Calculated properties

According to DFT-PBEsol, TaV2Si6 in C222 (-1.5% biaxial strain in the (001) plane) has a density of electronic states g(E) within roughly 0.2 eV on either side of the Fermi level of 0.512 states/eV per atom, an energy relative to the unstrained structure of 8.427 meV per atom and an avg. in-plane stress (+ = tension) of -6.868 GPa. According to PET-OMAD-S (machine-learned potential), AgNi4Se8 in F-43m, No. 216 has a volume per atom of 20 A^3/atom. At the DFT-r2SCAN level, MoSr3O6 in C2/m, No. 12 (uniaxial strain ε = -1.5% along [010]) shows an energy relative to the unstrained structure of 1.404 meV per atom and a uniaxial stress (+ tensile, − compressive) of -1.922 GPa. According to DFT-PBEsol, CrHg3 in I4/mmm (remark: not the ground state) has a volume per atom of 20 A^3/atom. At the DFT-PBEsol level, GaZnAg2Y4 in R-3m, No. 166 (+1.12% [1-100]/[11-20] shear strain) shows a density of electronic states g(E) within roughly 0.2 eV on either side of the Fermi level of 0.926 states/eV per atom, an energy relative to the unstrained structure of 0.270 meV per atom and a shear stress of 0.350 GPa. According to DFT-r2SCAN, Ag3Ti2 in Cmcm, No. 63 has a calculated density of 8.184 g/cm^3, an average nearest-neighbour interatomic distance of 2.827 Å, a lattice parameter a of 14.26 Å, a unit-cell parameter b of 5.066 Å, a c of 4.710 Å and an average distance from the Ag site to its 12 nearest neighbors of 2.887 Å. At the DFT-PBEsol level, ordered Fe3Si0.5Ge0.5 in P4/mmm, No. 123 (↑↓↑↓ spin stacking of (100) planes) shows a magnetic moment of 0.1 Bohr magnetons per atom. At the PET-OMAD-S (machine-learned potential) level, SnInSc4C2 in P-6m2, No. 187 (lattice fixed to that of Ti4InSnC2) shows a Hill shear modulus of 84.86 GPa, a polycrystalline Young's modulus (Hill) of 221.3 GPa, a single-crystal elastic constant C11 of 274.3 GPa, a single-crystal elastic constant C12 of 147.8 GPa, a single-crystal elastic constant C13 of 125.6 GPa and a single-crystal elastic constant C33 of 352.8 GPa. According to r2SCAN-L, CrH3 in Pm-3m, No. 221 has a density of electronic states g(E) within roughly 0.2 eV on either side of the Fermi level of 0.228 states/eV per atom, an average vF of 4.761 10⁵ m/s, a spin polarization around the Fermi energy of -15.76 % and a highest spin magnetic moment among all atomic sites of 2.564 Bohr magnetons. At the r2SCAN-L level, Nb2PbS6 in P-31m, No. 162 (lattice fixed to that of PbRu2S6) shows a density of electronic states g(E) within roughly 0.2 eV on either side of the Fermi level of 0.548 states/eV per atom. At the DFT-HSE06 level, NiMnSe2O8 in P-3m1, No. 164 (remark: not the ground state) shows a single-crystal elastic constant C44 of 20.65 GPa, a highest spin magnetic moment among all atomic sites of 4.589 Bohr magnetons, a VRH Poisson's ratio of 0.340, a polycrystalline longitudinal sound velocity of 5.601 km s⁻¹, a shear sound speed (polycrystalline) of 2.755 km s⁻¹ and an elastic-constant Debye temperature TD of 392.9 K. According to DFT-HSE06, C38-type AlMnGe (uniaxial strain ε = -1% along [100]) has a density of electronic states g(E) within roughly 0.2 eV on either side of the Fermi level of 0.265 states/eV per atom, a spin polarization around the Fermi energy of -14.48 % and a highest spin magnetic moment among all atomic sites of 3.827 Bohr magnetons. Experiment gives unstrained AlMnGe (P4/nmm) an ordered moment of 1.4 μB (powder, for Mn, neutron diffraction). At the r2SCAN+rVV10 level, VWTa2Se8 in P3m1, No. 156 (remark: doubtful) shows a density of electronic states g(E) within roughly 0.4 eV on either side of the Fermi level of 0.397 states/eV per atom and a spin polarization around the Fermi energy of 2.63 %. At the HSE06@PBE level, NbLi7O6 in R3, No. 146 (under biaxial strain of +1% in the (11-20) plane) shows a calculated lowest direct band-gap energy E_dir of 6.024 eV. According to PET-OMat-S (machine-learned potential), CuCo4WNb2 in Pmmm, No. 47 (remark: without LO-TO splitting) has an ω_max(Γ) of 242 cm-1. At the PET-OMat-S (machine-learned potential) level, Co2Ni13 in C2/m, No. 12 shows a formation enthalpy of 0.0 eV atom⁻¹. At the DFT-r2SCAN level, PdNi11V2Ca2 in I4/mmm, No. 139 shows a volume per atom of 13 A^3/atom. At the DFT (LDA) level, InRuO4 in P2_1/c, No. 14 (remark: doubtful: it includes the strain energy of another functional's geometry) shows a formation enthalpy of -1.5 eV atom⁻¹. At the DFT-HSE06 level, Fr2AsOF5 in I4mm, No. 107 shows a formation enthalpy of -2.4 eV atom⁻¹. According to OFR2, OsUB4 in Cmmm, No. 65 has a density of electronic states g(E) within roughly 0.4 eV on either side of the Fermi level of 0.833 states/eV per atom. According to PET-OMat-S (machine-learned potential), Tl2In2SbTe3 in Imm2 has a volume per atom of 32 A^3/atom. At the SevenNet-0 (machine-learned potential) level, Co4Sc3LaGe2Si2 in I4mm, No. 107 (-3% biaxial strain parallel to (001), zero out-of-plane strain) shows an energy relative to the unstrained structure of 16.73 meV per atom and an avg. in-plane stress (+ = tension) of -5.506 GPa. At the DFT-r2SCAN level, CuRuP in F-43m, No. 216 shows a bulk elastic modulus of 204 GPa. According to DFT-PBEsol, AlAgS2 in Ama2, No. 40 has a formation enthalpy of -0.7 eV atom⁻¹. At the DFT-r2SCAN level, ScIn3C3 in P63/mmc (on the lattice of ScGa3C3) (remark: without LO-TO splitting) shows an ω_max(Γ) of 893 cm-1. At the DFT-HSE06 level, AlAgSe2O8 in C2/m, No. 12 (P = 2 GPa) shows a calculated lowest direct band-gap energy E_dir of 4.084 eV. At the DFT-PBEsol level, Al3Zr2Hf2 in P6/mmm, No. 191 (under biaxial strain of -1% in the (0001) plane) shows a density of electronic states g(E) within roughly 0.2 eV on either side of the Fermi level of 0.543 states/eV per atom, an energy relative to the unstrained structure of 3.062 meV per atom and an avg. in-plane stress (+ = tension) of -2.525 GPa. At the GW (G0W0@HSE06) level, Sn2HfF8 in C2/m (+1.5% biaxial strain in the (001) plane, other dimensions held) shows a calculated lowest direct band-gap energy E_dir of 7.131 eV. At the SCAN level, GaIn4N4As in I-4m2, No. 119 shows a volume per atom of 17 A^3/atom. At the MACE-MPA-0 (machine-learned potential) level, NiW4 in I4/m, No. 87 (under biaxial strain of -1% in the (001) plane) shows an energy relative to the unstrained structure of 2.225 meV per atom and an avg. in-plane stress (+ = tension) of -2.310 GPa. According to rev-vdW-DF2, 1T-TaS2 in P-3m1 has a formation enthalpy of -1.2 eV atom⁻¹. As measured, TaS2 (hexagonal) has a formation enthalpy of -354 kJ/mol (298 K). According to DFT-PBEsol, Sn3AgAu4Sr2 in P-4m2, No. 115 has a lowest zone-center optical phonon frequency (negative if imaginary) of -29.43 cm-1.